Calculated properties

DFT (PBEsol) run on GaInSb2 (Cm, no. 8), (010)-oriented surface, 5.7 Å slab finished: calculated bandgap = 0.00 eV [lab value: bulk Ga0.5In0.5Sb (alloy, F-43m): band gap = 0.43 eV]
PBE+D3 run on Cd3HgS2Se2 (Cm), (010) surface, 6.5 Å film finished: E_vac − E_VBM = 5.84 eV
r2SCAN meta-GGA run on Si2CGe (Pmn2_1, no. 31), (100)-oriented surface, 10.1 Å slab finished: calculated bandgap = 0.38 eV
DFT (PBE) run on CdHgSeTe (P3m1), (11-20) surface, 4.6 Å film finished: E_surf = 0.09 J m⁻²
DFT (PBE) run on Sn2SiGe3 (Cm, no. 8) finished: ΔHf = 0.06 eV atom⁻¹
DFT (PBE) run on AlYGe (Cmcm, no. 63) finished: unit cell dimension a = 4.070 Å, unit cell dimension b = 10.46 Å, c lattice constant = 5.781 Å, volumetric mass density = 5.088 g/cm3, mean nearest-neighbour distance = 2.804 Å, minimum interatomic distance = 2.731 Å [lab value: a = 4.05, b = 10.44, c = 5.765 Å (diffraction, on the paper's own axes)]
DFT (PBE) run on Sn2Si3CGe4 (Cm, no. 8) (remark: without LO-TO splitting) finished: highest Γ-point phonon frequency = 667 cm^-1
DFT (PBEsol) run on NbSe2, P incorporated on the Se sublattice in a sheet, 7.14% P-doped, at an in-plane biaxial strain of +0.5% (remark: doubtful: the average over energy may be far from the value at the Fermi level itself, and can even change the other way) finished: average DOS within approximately ±0.4 eV of the Fermi level = 0.521 states/eV per atom